DFT results

Crystal	Symmetry	Functional	Result	experimental value
In2AlP2As	P3m1	GFN1-xTB (tight binding)	shear modulus (VRH average) 21.68 GPa; isotropic Young's modulus in the Voigt–Reuss–Hill (VRH) scheme 58.30 GPa; c11 96.53 GPa; c12 47.83 GPa; c13 41.77 GPa; c33 107.2 GPa	-
alpha-Al	-	EAM (force field)	shear modulus (VRH average) 25.65 GPa; isotropic Young's modulus in the Voigt–Reuss–Hill (VRH) scheme 69.06 GPa; c11 104.6 GPa; c12 59.97 GPa; c44 28.15 GPa; Poisson's ratio (Voigt–Reuss–Hill average) 0.346	shear modulus 25 GPa (approximate), Young's modulus 70 GPa (bulk), C11 106.8 GPa (single crystal, 300 K), C12 61.3 GPa (cubic, single crystal, 298 K), C44 28.5 GPa (fcc), Poisson's ratio 0.34 (bulk)